Relaxed structures from a DFT study of Mg on Mo's site in MoS2 (P63/mmc)

They can include metastable forms and reference structures, such as a clean host or a free molecule. Learned potentials proposed many of the starting structures, and made any amorphous part.

A periodic cell (MgMo37S76, charge -3, atomic moments summing to 0.8 μB), relaxed in r2SCAN+rVV10:
114
Lattice="-11.1062 -8.2442 0 1.5866 -13.7404 0 -3.1732 -5.4962 12.4361" pbc="T T T"
S -7.838 -21.12 1.547
S -9.523 -18.214 1.546
S -1.627 -15.598 1.548
S -7.934 -15.521 1.547
S -0.086 -12.871 1.545
S -9.523 -12.789 1.549
S -6.345 -12.823 1.545
S -3.209 -12.847 1.545
S -7.889 -10.097 1.544
S -6.296 -7.351 1.545
S -0.002 -7.271 1.544
S -6.376 -18.337 1.57
S -4.783 -15.591 1.551
S -4.729 -10.088 1.55
S -1.559 -10.087 1.568
S -11.109 -10.041 1.569
S -3.148 -7.33 1.552
S -4.775 -4.596 1.552
S -1.593 -4.554 1.552
Mo -6.274 -20.19 3.107
Mg -9.519 -20.149 3.109
Mo -4.779 -17.42 3.107
Mo -7.933 -17.327 3.107
Mo -3.205 -14.675 3.107
Mo -0.06 -14.692 3.108
Mo -9.523 -14.61 3.107
Mo -6.351 -14.639 3.107
Mo -11.11 -11.881 3.107
Mo -7.915 -11.907 3.107
Mo -4.767 -11.921 3.107
Mo -1.652 -11.936 3.106
Mo -9.453 -9.201 3.107
Mo -6.308 -9.177 3.107
Mo -3.149 -9.165 3.107
Mo -0.009 -9.076 3.107
Mo -4.734 -6.429 3.107
Mo -1.579 -6.379 3.107
Mo -3.199 -3.672 3.107
S -6.376 -18.337 4.644
S -1.559 -10.087 4.645
S -11.109 -10.041 4.646
S -7.837 -21.121 4.668
S -3.188 -18.337 4.662
S -9.523 -18.214 4.669
S -4.783 -15.591 4.663
S -1.628 -15.599 4.666
S -11.109 -15.516 4.669
S -7.934 -15.522 4.667
S -0.087 -12.872 4.67
S -9.522 -12.789 4.665
S -6.345 -12.823 4.669
S -3.209 -12.847 4.669
S -7.888 -10.098 4.67
S -4.729 -10.088 4.663
S -6.296 -7.351 4.669
S -3.148 -7.331 4.662
S -1.593 -4.554 4.662
S -11.106 -22.901 7.766
S -9.519 -20.152 7.762
S -6.344 -20.15 7.766
S -11.106 -17.403 7.764
S -7.931 -17.404 7.764
S -4.757 -17.404 7.771
S -1.585 -17.404 7.774
S -12.693 -14.654 7.772
S -9.52 -14.655 7.768
S -6.344 -14.656 7.77
S -3.17 -14.656 7.77
S -11.107 -11.908 7.771
S -7.933 -11.908 7.77
S -4.759 -11.908 7.769
S -1.586 -11.908 7.765
S -9.52 -9.16 7.765
S -6.346 -9.158 7.768
S -3.172 -9.159 7.768
S -4.758 -6.41 7.772
Mo -9.52 -23.816 9.326
Mo -11.106 -21.069 9.322
Mo -7.932 -21.069 9.321
Mo -12.692 -18.321 9.325
Mo -9.52 -18.32 9.32
Mo -6.345 -18.32 9.327
Mo -3.173 -18.321 9.332
Mo -11.106 -15.573 9.326
Mo -7.933 -15.573 9.325
Mo -4.758 -15.573 9.327
Mo -1.585 -15.572 9.33
Mo -12.692 -12.824 9.332
Mo -9.52 -12.824 9.328
Mo -6.346 -12.825 9.326
Mo -3.172 -12.825 9.326
Mo -7.934 -10.075 9.325
Mo -4.759 -10.076 9.326
Mo -6.346 -7.327 9.327
Mo -3.173 -7.328 9.327
S -11.105 -22.898 10.885
S -7.933 -22.898 10.882
S -12.691 -20.152 10.882
S -9.518 -20.152 10.878
S -6.346 -20.151 10.883
S -11.105 -17.405 10.88
S -7.934 -17.404 10.881
S -4.759 -17.404 10.888
S -1.585 -17.403 10.891
S -12.691 -14.656 10.887
S -9.519 -14.656 10.884
S -6.345 -14.656 10.884
S -3.171 -14.655 10.887
S -11.105 -11.906 10.887
S -7.932 -11.906 10.883
S -4.759 -11.908 10.883
S -6.346 -9.16 10.882
S -3.172 -9.16 10.883
S -4.759 -6.412 10.889

A periodic cell (MgMo17S36, charge +1, net moment 1 μB), relaxed in HSE06:
54
Lattice="9.5196 0 0 4.7598 8.2442 0 0 0 12.4361" pbc="T T T"
S 1.691 0.849 1.548
S 7.863 0.868 1.546
S 7.965 6.425 1.549
S 4.775 0.916 1.572
S 3.179 3.663 1.587
S 6.371 3.657 1.589
S 9.516 3.785 1.556
S 4.772 6.436 1.58
S 11.104 6.42 1.562
Mo 3.213 1.804 3.109
Mo 6.313 1.809 3.119
Mg 9.529 1.836 3.11
Mo 4.772 4.588 3.108
Mo 11.102 4.631 3.109
Mo 7.952 4.651 3.114
Mo 6.422 7.306 3.101
Mo 9.531 7.334 3.108
Mo 12.65 7.307 3.096
S 4.767 0.914 4.649
S 3.175 3.669 4.63
S 6.369 3.665 4.636
S 4.767 6.441 4.625
S 11.111 6.429 4.649
S 1.686 0.848 4.664
S 7.859 0.873 4.67
S 9.518 3.792 4.668
S 7.961 6.432 4.666
S 3.189 1.838 7.798
S 6.359 1.837 7.797
S 9.533 1.839 7.796
S 4.773 4.588 7.797
S 7.948 4.588 7.795
S 11.118 4.586 7.795
S 6.36 7.335 7.797
S 9.532 7.337 7.798
S 12.708 7.337 7.795
Mo 1.605 0.928 9.327
Mo 4.778 0.929 9.329
Mo 7.951 0.928 9.326
Mo 3.191 3.676 9.326
Mo 6.366 3.676 9.325
Mo 9.537 3.677 9.326
Mo 4.778 6.426 9.328
Mo 7.95 6.424 9.327
Mo 11.125 6.424 9.325
S 3.184 1.84 10.858
S 6.362 1.841 10.858
S 9.532 1.841 10.857
S 4.773 4.589 10.856
S 7.945 4.589 10.856
S 11.12 4.59 10.855
S 6.36 7.338 10.858
S 9.533 7.334 10.856
S 12.704 7.337 10.856

A periodic cell (MgMo17S36, net moment 2 μB), relaxed in HSE06:
54
Lattice="9.5196 0 0 4.7598 8.2442 0 0 0 12.4361" pbc="T T T"
S 1.683 0.847 1.548
S 7.866 0.874 1.545
S 7.948 6.425 1.549
S 4.77 0.908 1.566
S 3.15 3.652 1.587
S 6.355 3.656 1.582
S 9.511 3.793 1.552
S 4.757 6.421 1.58
S 11.1 6.432 1.559
Mo 3.208 1.782 3.105
Mo 6.31 1.806 3.106
Mg 9.526 1.837 3.108
Mo 4.752 4.574 3.105
Mo 7.933 4.646 3.106
Mo 11.078 4.643 3.105
Mo 6.397 7.291 3.104
Mo 9.523 7.332 3.105
Mo 12.652 7.303 3.104
S 4.769 0.907 4.644
S 3.15 3.652 4.623
S 6.355 3.656 4.629
S 4.756 6.421 4.628
S 11.101 6.431 4.65
S 1.683 0.846 4.661
S 7.864 0.873 4.666
S 9.512 3.795 4.66
S 7.948 6.425 4.661
S 3.175 1.832 7.791
S 6.347 1.832 7.79
S 9.521 1.832 7.79
S 4.76 4.58 7.791
S 7.933 4.581 7.79
S 11.107 4.581 7.79
S 6.347 7.329 7.791
S 9.52 7.33 7.791
S 12.694 7.329 7.79
Mo 1.591 0.92 9.325
Mo 4.764 0.921 9.325
Mo 7.938 0.92 9.324
Mo 3.177 3.668 9.324
Mo 6.351 3.668 9.324
Mo 9.524 3.669 9.323
Mo 4.764 6.417 9.324
Mo 7.937 6.416 9.324
Mo 11.111 6.416 9.323
S 3.173 1.833 10.859
S 6.347 1.833 10.858
S 9.52 1.833 10.858
S 4.76 4.58 10.858
S 7.933 4.581 10.857
S 11.106 4.582 10.857
S 6.347 7.329 10.858
S 9.521 7.329 10.857
S 12.693 7.329 10.858

A periodic cell (MgMo17S36, charge -1, net moment 1 μB), relaxed in HSE06:
54
Lattice="9.5196 0 0 4.7598 8.2442 0 0 0 12.4361" pbc="T T T"
S 1.689 0.841 1.545
S 7.956 6.418 1.544
S 4.771 0.912 1.565
S 7.872 0.874 1.555
S 3.149 3.654 1.587
S 6.347 3.667 1.581
S 9.508 3.777 1.554
S 4.759 6.435 1.589
S 11.092 6.427 1.555
Mo 3.216 1.797 3.104
Mo 6.308 1.822 3.105
Mg 9.537 1.83 3.107
Mo 4.747 4.582 3.105
Mo 7.922 4.639 3.106
Mo 11.079 4.641 3.105
Mo 6.417 7.28 3.104
Mo 9.518 7.327 3.105
Mo 12.635 7.305 3.105
S 4.771 0.911 4.644
S 3.149 3.653 4.622
S 6.346 3.666 4.629
S 4.759 6.435 4.621
S 1.69 0.84 4.665
S 7.871 0.872 4.657
S 9.508 3.777 4.658
S 7.956 6.418 4.666
S 11.092 6.426 4.654
S 3.174 1.833 7.789
S 6.347 1.833 7.789
S 9.521 1.833 7.788
S 4.759 4.581 7.79
S 7.933 4.581 7.789
S 11.106 4.581 7.789
S 6.346 7.329 7.79
S 9.52 7.33 7.79
S 12.693 7.33 7.788
Mo 1.591 0.92 9.324
Mo 4.764 0.922 9.324
Mo 7.938 0.921 9.324
Mo 3.176 3.668 9.324
Mo 6.351 3.668 9.324
Mo 9.524 3.669 9.324
Mo 4.763 6.417 9.324
Mo 7.936 6.416 9.324
Mo 11.111 6.416 9.324
S 3.174 1.833 10.86
S 6.348 1.833 10.86
S 9.521 1.833 10.86
S 4.759 4.58 10.859
S 7.933 4.58 10.858
S 11.107 4.581 10.859
S 6.346 7.329 10.859
S 9.521 7.329 10.858
S 12.693 7.33 10.859

A periodic cell (MgMo17S36, charge -2), relaxed in HSE06:
54
Lattice="9.5196 0 0 4.7598 8.2442 0 0 0 12.4361" pbc="T T T"
S 7.957 6.425 1.55
S 1.672 0.847 1.552
S 4.753 0.916 1.565
S 7.848 0.864 1.553
S 3.17 3.665 1.58
S 6.364 3.66 1.582
S 9.506 3.779 1.556
S 4.763 6.435 1.584
S 11.095 6.412 1.558
Mo 3.2 1.817 3.102
Mo 6.298 1.815 3.103
Mg 9.521 1.837 3.109
Mo 4.765 4.586 3.103
Mo 11.104 4.62 3.104
Mo 7.937 4.651 3.103
Mo 6.411 7.292 3.101
Mo 9.518 7.326 3.103
Mo 12.644 7.29 3.103
S 4.753 0.914 4.641
S 3.17 3.664 4.625
S 6.364 3.659 4.623
S 4.764 6.435 4.621
S 11.096 6.411 4.648
S 1.675 0.845 4.653
S 7.846 0.86 4.655
S 9.506 3.779 4.654
S 7.956 6.426 4.655
S 3.174 1.833 7.787
S 6.348 1.831 7.787
S 9.521 1.833 7.788
S 4.761 4.582 7.789
S 7.935 4.581 7.788
S 11.106 4.581 7.787
S 6.347 7.33 7.789
S 9.522 7.331 7.789
S 12.692 7.331 7.787
Mo 1.592 0.919 9.326
Mo 4.763 0.922 9.326
Mo 7.936 0.919 9.326
Mo 3.176 3.667 9.326
Mo 6.351 3.666 9.326
Mo 9.523 3.669 9.326
Mo 4.763 6.418 9.326
Mo 7.936 6.415 9.326
Mo 11.112 6.415 9.326
S 3.173 1.831 10.866
S 6.348 1.831 10.866
S 9.521 1.833 10.863
S 4.761 4.581 10.863
S 7.934 4.58 10.863
S 11.107 4.581 10.864
S 6.348 7.331 10.865
S 9.523 7.329 10.864
S 12.693 7.331 10.866

A periodic cell (MgMo17S36, charge -3, net moment 1 μB), relaxed in HSE06 with forces of up to 0.17 eV/Å left:
54
Lattice="9.5196 0 0 4.7598 8.2442 0 0 0 12.4361" pbc="T T T"
S 1.661 0.86 1.549
S 4.758 0.912 1.549
S 7.86 0.874 1.549
S 9.51 3.765 1.549
S 11.097 6.419 1.55
S 3.165 3.661 1.584
S 6.361 3.663 1.583
S 4.764 6.429 1.588
S 7.952 6.425 1.555
Mo 3.216 1.809 3.103
Mo 6.289 1.813 3.102
Mg 9.524 1.837 3.107
Mo 4.761 4.583 3.103
Mo 7.934 4.645 3.102
Mo 11.104 4.632 3.103
Mo 6.403 7.294 3.104
Mo 9.52 7.329 3.103
Mo 12.644 7.286 3.105
S 3.164 3.662 4.622
S 6.362 3.662 4.62
S 4.764 6.428 4.623
S 1.665 0.857 4.659
S 4.76 0.91 4.657
S 7.86 0.87 4.659
S 9.51 3.763 4.659
S 7.953 6.424 4.652
S 11.097 6.417 4.657
S 3.174 1.832 7.785
S 6.349 1.83 7.784
S 9.521 1.834 7.785
S 4.761 4.583 7.784
S 7.935 4.58 7.785
S 11.106 4.581 7.784
S 6.345 7.329 7.786
S 9.522 7.331 7.785
S 12.693 7.333 7.782
Mo 1.591 0.919 9.324
Mo 4.764 0.921 9.326
Mo 7.936 0.919 9.325
Mo 3.177 3.667 9.325
Mo 6.35 3.664 9.325
Mo 9.523 3.67 9.327
Mo 4.761 6.417 9.326
Mo 7.935 6.415 9.326
Mo 11.112 6.415 9.325
S 3.173 1.831 10.868
S 6.35 1.83 10.869
S 9.522 1.833 10.866
S 4.763 4.58 10.867
S 7.932 4.58 10.865
S 11.107 4.581 10.866
S 6.347 7.331 10.866
S 9.523 7.329 10.866
S 12.693 7.332 10.867

A periodic cell (MgMo17S36, charge -4), relaxed in HSE06:
54
Lattice="9.5196 0 0 4.7598 8.2442 0 0 0 12.4361" pbc="T T T"
S 1.652 0.869 1.544
S 4.764 0.905 1.531
S 7.867 0.877 1.537
S 9.515 3.753 1.538
S 11.099 6.426 1.536
S 3.157 3.653 1.578
S 6.351 3.661 1.573
S 4.763 6.418 1.579
S 7.943 6.421 1.557
Mo 3.229 1.798 3.096
Mo 6.279 1.815 3.092
Mg 9.519 1.83 3.094
Mo 4.753 4.574 3.094
Mo 7.923 4.627 3.091
Mo 11.104 4.641 3.092
Mo 6.381 7.29 3.098
Mo 9.523 7.33 3.095
Mo 12.649 7.276 3.097
S 7.871 0.876 4.65
S 3.156 3.655 4.611
S 6.355 3.662 4.609
S 9.514 3.744 4.644
S 4.76 6.414 4.616
S 7.945 6.417 4.632
S 1.657 0.867 4.65
S 4.767 0.905 4.658
S 11.099 6.421 4.654
S 3.175 1.831 7.773
S 6.349 1.829 7.773
S 9.523 1.835 7.771
S 4.765 4.584 7.769
S 7.933 4.577 7.774
S 11.107 4.58 7.775
S 6.342 7.328 7.774
S 9.521 7.329 7.777
S 12.694 7.333 7.768
Mo 1.589 0.917 9.311
Mo 4.765 0.92 9.315
Mo 7.942 0.919 9.312
Mo 3.184 3.669 9.312
Mo 6.349 3.662 9.312
Mo 9.524 3.668 9.314
Mo 4.759 6.419 9.313
Mo 7.929 6.412 9.313
Mo 11.114 6.417 9.311
S 11.109 4.582 10.85
S 9.522 7.327 10.85
S 3.172 1.831 10.853
S 6.352 1.828 10.856
S 9.523 1.833 10.854
S 4.766 4.584 10.855
S 7.93 4.576 10.85
S 6.343 7.33 10.852
S 12.693 7.331 10.854

A periodic cell (MgMo17S36, charge -2, net moment 2 μB), relaxed in HSE06 with forces of up to 0.14 eV/Å left:
54
Lattice="9.5196 0 0 4.7598 8.2442 0 0 0 12.4361" pbc="T T T"
S 1.683 0.853 1.54
S 4.777 0.905 1.546
S 9.514 3.778 1.541
S 7.947 6.419 1.547
S 11.099 6.439 1.548
S 7.884 0.888 1.553
S 3.134 3.644 1.594
S 6.345 3.667 1.581
S 4.761 6.419 1.585
Mo 3.232 1.774 3.104
Mo 6.302 1.821 3.103
Mg 9.545 1.845 3.107
Mo 4.742 4.573 3.103
Mo 7.905 4.638 3.104
Mo 11.077 4.66 3.103
Mo 6.394 7.275 3.104
Mo 9.523 7.332 3.104
Mo 12.654 7.301 3.105
S 3.134 3.645 4.613
S 6.345 3.667 4.625
S 4.761 6.418 4.624
S 1.686 0.851 4.668
S 4.779 0.904 4.662
S 7.884 0.884 4.656
S 9.514 3.778 4.667
S 7.948 6.418 4.66
S 11.099 6.436 4.659
S 3.174 1.832 7.787
S 6.348 1.831 7.787
S 9.521 1.834 7.787
S 4.759 4.581 7.788
S 7.934 4.58 7.788
S 11.106 4.581 7.787
S 6.346 7.329 7.788
S 9.52 7.331 7.789
S 12.693 7.332 7.785
Mo 1.591 0.919 9.325
Mo 4.764 0.921 9.326
Mo 7.937 0.92 9.325
Mo 3.176 3.667 9.325
Mo 6.349 3.666 9.325
Mo 9.523 3.669 9.326
Mo 4.762 6.416 9.325
Mo 7.935 6.415 9.325
Mo 11.111 6.416 9.324
S 3.173 1.831 10.865
S 6.349 1.831 10.865
S 9.521 1.833 10.863
S 4.76 4.58 10.863
S 7.933 4.58 10.862
S 11.107 4.581 10.863
S 6.346 7.33 10.863
S 9.522 7.328 10.862
S 12.693 7.331 10.864

A periodic cell (MgMo17S36), relaxed in HSE06:
54
Lattice="9.5196 0 0 4.7598 8.2442 0 0 0 12.4361" pbc="T T T"
S 1.701 0.829 1.548
S 7.857 0.861 1.548
S 4.774 0.93 1.593
S 3.187 3.681 1.582
S 6.341 3.681 1.574
S 9.514 3.741 1.562
S 7.98 6.401 1.551
S 11.1 6.405 1.566
S 4.776 6.484 1.599
Mo 3.205 1.845 3.109
Mg 9.532 1.803 3.114
Mo 6.318 1.858 3.11
Mo 4.764 4.619 3.108
Mo 7.948 4.605 3.11
Mo 11.084 4.602 3.11
Mo 6.479 7.32 3.106
Mo 9.533 7.315 3.108
Mo 12.614 7.331 3.105
S 4.773 0.929 4.625
S 3.187 3.682 4.636
S 6.341 3.682 4.644
S 11.102 6.407 4.649
S 4.776 6.484 4.614
S 1.702 0.827 4.669
S 7.854 0.86 4.671
S 9.515 3.746 4.659
S 7.979 6.402 4.665
S 3.188 1.84 7.793
S 6.359 1.84 7.792
S 9.534 1.839 7.792
S 4.773 4.59 7.792
S 7.948 4.589 7.791
S 11.12 4.588 7.791
S 6.361 7.336 7.793
S 9.534 7.338 7.793
S 12.706 7.337 7.791
Mo 1.605 0.927 9.327
Mo 4.777 0.929 9.327
Mo 7.949 0.928 9.326
Mo 3.19 3.676 9.326
Mo 6.364 3.677 9.325
Mo 9.537 3.676 9.325
Mo 4.776 6.426 9.327
Mo 7.95 6.424 9.326
Mo 11.124 6.424 9.325
S 3.186 1.841 10.862
S 6.361 1.842 10.861
S 9.533 1.841 10.86
S 4.773 4.59 10.86
S 7.947 4.589 10.859
S 11.119 4.59 10.86
S 6.361 7.337 10.86
S 9.534 7.337 10.86
S 12.704 7.338 10.861

A periodic cell (MgMo17S36, charge -1, net moment 3 μB), relaxed in HSE06:
54
Lattice="9.5196 0 0 4.7598 8.2442 0 0 0 12.4361" pbc="T T T"
S 1.668 0.861 1.542
S 7.87 0.88 1.547
S 9.513 3.771 1.54
S 4.766 0.904 1.554
S 3.153 3.654 1.589
S 6.358 3.66 1.588
S 4.76 6.425 1.588
S 7.948 6.424 1.553
S 11.097 6.429 1.554
Mo 3.219 1.79 3.105
Mo 6.298 1.8 3.104
Mg 9.528 1.84 3.106
Mo 4.752 4.575 3.104
Mo 7.937 4.641 3.104
Mo 11.092 4.643 3.104
Mo 6.4 7.301 3.105
Mo 9.522 7.331 3.104
Mo 12.64 7.303 3.105
S 3.153 3.654 4.62
S 6.358 3.659 4.621
S 4.76 6.424 4.621
S 1.669 0.859 4.668
S 4.767 0.903 4.655
S 7.869 0.879 4.663
S 9.513 3.771 4.669
S 7.949 6.423 4.656
S 11.097 6.428 4.655
S 3.174 1.833 7.79
S 6.348 1.832 7.789
S 9.521 1.833 7.789
S 4.76 4.581 7.79
S 7.934 4.58 7.789
S 11.107 4.581 7.789
S 6.346 7.329 7.79
S 9.52 7.33 7.791
S 12.694 7.33 7.789
Mo 1.591 0.92 9.325
Mo 4.764 0.921 9.325
Mo 7.938 0.92 9.325
Mo 3.177 3.668 9.325
Mo 6.351 3.667 9.324
Mo 9.524 3.668 9.324
Mo 4.763 6.416 9.325
Mo 7.936 6.415 9.325
Mo 11.111 6.416 9.324
S 3.173 1.833 10.86
S 6.349 1.833 10.86
S 9.521 1.833 10.86
S 4.76 4.58 10.859
S 7.933 4.58 10.859
S 11.107 4.581 10.859
S 6.347 7.329 10.86
S 9.521 7.328 10.858
S 12.693 7.33 10.86

A periodic cell (MgMo17S36, charge +1, net moment 1 μB), relaxed in DD-RSH-CAM:
54
Lattice="9.5196 0 0 4.7598 8.2442 0 0 0 12.4361" pbc="T T T"
S 1.69 0.849 1.546
S 7.864 0.868 1.544
S 4.776 0.918 1.575
S 3.179 3.663 1.587
S 6.369 3.658 1.588
S 9.515 3.785 1.554
S 4.772 6.434 1.579
S 7.964 6.425 1.551
S 11.105 6.42 1.564
Mo 3.209 1.806 3.109
Mo 6.316 1.812 3.12
Mg 9.528 1.836 3.11
Mo 4.772 4.588 3.108
Mo 7.951 4.647 3.114
Mo 11.102 4.628 3.109
Mo 6.418 7.306 3.101
Mo 9.531 7.334 3.108
Mo 12.655 7.308 3.095
S 4.767 0.916 4.647
S 3.176 3.67 4.63
S 6.367 3.666 4.638
S 4.767 6.439 4.626
S 11.113 6.429 4.647
S 1.685 0.848 4.665
S 7.861 0.874 4.673
S 9.518 3.791 4.669
S 7.96 6.432 4.664
S 3.188 1.838 7.798
S 6.359 1.837 7.797
S 9.533 1.839 7.796
S 4.773 4.587 7.798
S 7.948 4.588 7.796
S 11.118 4.586 7.795
S 6.36 7.334 7.797
S 9.532 7.337 7.798
S 12.708 7.336 7.796
Mo 1.605 0.928 9.327
Mo 4.778 0.929 9.329
Mo 7.952 0.929 9.326
Mo 3.191 3.676 9.326
Mo 6.366 3.676 9.325
Mo 9.537 3.677 9.326
Mo 4.778 6.426 9.328
Mo 7.95 6.424 9.327
Mo 11.125 6.424 9.325
S 3.183 1.839 10.858
S 6.361 1.841 10.857
S 9.532 1.84 10.856
S 4.773 4.589 10.855
S 7.945 4.589 10.855
S 11.119 4.59 10.855
S 6.36 7.338 10.857
S 9.533 7.334 10.855
S 12.703 7.338 10.856

A periodic cell (MgMo17S36, net moment 2 μB), relaxed in DD-RSH-CAM:
54
Lattice="9.5196 0 0 4.7598 8.2442 0 0 0 12.4361" pbc="T T T"
S 1.683 0.847 1.547
S 7.867 0.874 1.543
S 7.947 6.425 1.55
S 4.77 0.909 1.568
S 3.151 3.653 1.586
S 6.354 3.657 1.581
S 9.511 3.792 1.55
S 4.757 6.42 1.579
S 11.101 6.431 1.561
Mo 3.204 1.785 3.105
Mo 6.313 1.809 3.106
Mg 9.526 1.837 3.108
Mo 4.752 4.574 3.105
Mo 7.933 4.643 3.106
Mo 11.079 4.639 3.104
Mo 6.396 7.292 3.104
Mo 9.523 7.332 3.105
Mo 12.654 7.304 3.104
S 4.769 0.908 4.642
S 3.151 3.653 4.624
S 6.354 3.657 4.63
S 4.757 6.42 4.629
S 11.102 6.43 4.648
S 1.682 0.846 4.663
S 7.865 0.874 4.668
S 9.511 3.794 4.662
S 7.947 6.425 4.66
S 3.174 1.831 7.791
S 6.346 1.831 7.791
S 9.521 1.832 7.79
S 4.76 4.58 7.791
S 7.933 4.58 7.79
S 11.107 4.58 7.79
S 6.347 7.328 7.792
S 9.52 7.33 7.791
S 12.694 7.329 7.79
Mo 1.592 0.92 9.325
Mo 4.765 0.921 9.325
Mo 7.938 0.92 9.324
Mo 3.177 3.668 9.324
Mo 6.351 3.668 9.324
Mo 9.524 3.669 9.323
Mo 4.764 6.417 9.324
Mo 7.937 6.416 9.324
Mo 11.112 6.417 9.323
S 3.173 1.833 10.859
S 6.347 1.833 10.858
S 9.52 1.833 10.858
S 4.76 4.58 10.857
S 7.933 4.581 10.856
S 11.106 4.582 10.857
S 6.347 7.329 10.858
S 9.521 7.329 10.857
S 12.692 7.329 10.858

A periodic cell (MgMo17S36, charge -1, net moment 1 μB), relaxed in DD-RSH-CAM:
54
Lattice="9.5196 0 0 4.7598 8.2442 0 0 0 12.4361" pbc="T T T"
S 1.688 0.841 1.544
S 7.956 6.418 1.544
S 4.771 0.913 1.567
S 7.873 0.874 1.553
S 3.149 3.654 1.587
S 6.346 3.667 1.581
S 9.507 3.776 1.553
S 4.759 6.435 1.589
S 11.092 6.427 1.557
Mo 3.214 1.797 3.104
Mo 6.31 1.824 3.105
Mg 9.538 1.829 3.107
Mo 4.747 4.582 3.105
Mo 7.921 4.637 3.106
Mo 11.078 4.639 3.105
Mo 6.417 7.28 3.104
Mo 9.518 7.327 3.105
Mo 12.636 7.307 3.105
S 4.771 0.912 4.643
S 3.149 3.654 4.622
S 6.345 3.667 4.629
S 4.759 6.435 4.621
S 1.69 0.839 4.666
S 7.872 0.873 4.658
S 9.508 3.776 4.659
S 7.956 6.418 4.666
S 11.093 6.426 4.652
S 3.174 1.832 7.789
S 6.347 1.832 7.789
S 9.521 1.833 7.789
S 4.759 4.581 7.79
S 7.933 4.58 7.79
S 11.106 4.581 7.789
S 6.346 7.329 7.79
S 9.52 7.33 7.79
S 12.693 7.33 7.789
Mo 1.591 0.92 9.324
Mo 4.764 0.922 9.324
Mo 7.938 0.921 9.324
Mo 3.176 3.668 9.324
Mo 6.351 3.668 9.324
Mo 9.524 3.669 9.324
Mo 4.763 6.417 9.324
Mo 7.936 6.416 9.324
Mo 11.112 6.416 9.324
S 3.173 1.832 10.86
S 6.348 1.832 10.859
S 9.521 1.833 10.859
S 4.759 4.58 10.858
S 7.933 4.58 10.858
S 11.106 4.581 10.858
S 6.346 7.329 10.859
S 9.521 7.329 10.858
S 12.693 7.33 10.859

A periodic cell (MgMo17S36, charge -2), relaxed in DD-RSH-CAM:
54
Lattice="9.5196 0 0 4.7598 8.2442 0 0 0 12.4361" pbc="T T T"
S 1.672 0.847 1.552
S 4.753 0.916 1.565
S 7.848 0.864 1.553
S 3.17 3.665 1.581
S 6.365 3.66 1.582
S 9.506 3.779 1.556
S 4.763 6.435 1.584
S 7.957 6.425 1.55
S 11.095 6.412 1.558
Mo 3.2 1.817 3.102
Mo 6.298 1.815 3.103
Mg 9.521 1.837 3.109
Mo 4.765 4.586 3.103
Mo 11.104 4.62 3.104
Mo 7.936 4.651 3.103
Mo 6.411 7.292 3.101
Mo 9.518 7.326 3.103
Mo 12.644 7.29 3.103
S 4.753 0.914 4.641
S 3.17 3.664 4.625
S 6.364 3.66 4.623
S 4.764 6.435 4.621
S 11.096 6.411 4.647
S 1.675 0.845 4.652
S 7.847 0.86 4.655
S 9.506 3.779 4.653
S 7.956 6.426 4.655
S 3.174 1.833 7.788
S 6.348 1.831 7.787
S 9.52 1.833 7.789
S 4.761 4.582 7.79
S 7.935 4.581 7.788
S 11.106 4.58 7.787
S 6.347 7.329 7.789
S 9.521 7.331 7.789
S 12.692 7.331 7.787
Mo 1.592 0.919 9.326
Mo 4.763 0.922 9.326
Mo 7.936 0.919 9.326
Mo 3.176 3.667 9.326
Mo 6.351 3.667 9.326
Mo 9.524 3.669 9.326
Mo 4.763 6.418 9.326
Mo 7.936 6.416 9.326
Mo 11.112 6.415 9.326
S 3.173 1.831 10.865
S 6.348 1.83 10.865
S 9.521 1.833 10.863
S 4.761 4.58 10.862
S 7.934 4.58 10.863
S 11.107 4.58 10.864
S 6.348 7.331 10.864
S 9.523 7.329 10.864
S 12.693 7.331 10.865

A periodic cell (MgMo17S36, charge -3, net moment 1 μB), relaxed in DD-RSH-CAM with forces of up to 0.13 eV/Å left:
54
Lattice="9.5196 0 0 4.7598 8.2442 0 0 0 12.4361" pbc="T T T"
S 1.661 0.86 1.55
S 4.758 0.912 1.55
S 7.86 0.874 1.55
S 9.51 3.765 1.549
S 3.165 3.661 1.585
S 6.361 3.663 1.583
S 4.764 6.43 1.589
S 7.952 6.425 1.555
S 11.097 6.42 1.55
Mo 3.216 1.808 3.103
Mo 6.288 1.813 3.102
Mg 9.524 1.837 3.107
Mo 4.761 4.582 3.103
Mo 7.934 4.645 3.102
Mo 11.104 4.632 3.103
Mo 6.403 7.294 3.104
Mo 9.519 7.329 3.103
Mo 12.644 7.286 3.105
S 3.164 3.662 4.622
S 6.362 3.662 4.619
S 4.764 6.428 4.622
S 1.665 0.858 4.659
S 4.76 0.91 4.657
S 7.86 0.87 4.659
S 9.51 3.763 4.658
S 7.953 6.424 4.651
S 11.097 6.417 4.657
S 3.174 1.832 7.785
S 6.348 1.83 7.784
S 9.52 1.834 7.786
S 4.761 4.583 7.785
S 7.934 4.58 7.786
S 11.105 4.58 7.785
S 6.345 7.329 7.786
S 9.521 7.331 7.786
S 12.693 7.333 7.782
Mo 1.591 0.919 9.324
Mo 4.764 0.921 9.326
Mo 7.937 0.919 9.325
Mo 3.177 3.667 9.325
Mo 6.35 3.665 9.325
Mo 9.523 3.67 9.327
Mo 4.761 6.417 9.326
Mo 7.936 6.416 9.326
Mo 11.112 6.415 9.325
S 3.172 1.831 10.867
S 6.35 1.83 10.869
S 9.521 1.832 10.865
S 4.763 4.58 10.866
S 7.932 4.58 10.864
S 11.107 4.581 10.865
S 6.346 7.331 10.866
S 9.523 7.329 10.866
S 12.692 7.332 10.867
